DFT results

When cadmium selenate (Cmcm) is calculated with HSE06@PBE, the calculated direct gap E_g,dir is 3.841 eV.
We ran HSE06@PBE on Zn3In2S6 (P3m1) (+3.6% biaxial strain in the (0001) plane) and found that its calculated direct gap E_g,dir is 1.401 eV. In experiments on unstrained Zn3In2S6 (P3m1), the band gap is 2.8 eV (optical absorption).
When Y3Si6N11 (P4bm) (at a pressure of 9 GPa) is calculated with TPSS, the calculated direct gap E_g,dir is 3.233 eV.
We ran HSE06@PBE on antifluorite Rb2S (Fm-3m) (at 1.5 GPa) and found that its calculated direct gap E_g,dir is 3.496 eV.
We ran GW (G₀W₀@PBE) on 4H-carborundum (P63mc) (under uniaxial strain of +2.4% in the [1-100] direction, other dimensions fixed) and found that its calculated direct gap E_g,dir is 4.194 eV. In the lab, unstrained SiC (3C, F-43m) shows a smallest direct gap of 6.0 eV (298 K).
We ran AM05 on Al2InYO6 (R32) and found that its calculated direct gap E_g,dir is 2.289 eV.
We ran rev-vdW-DF2 on Ge4SSe2Te (Pm) and found that its calculated direct gap E_g,dir is 0.638 eV.
We ran GLLB-SC on diindium pentatelluride (I4/m) and found that its calculated direct gap E_g,dir is 1.461 eV.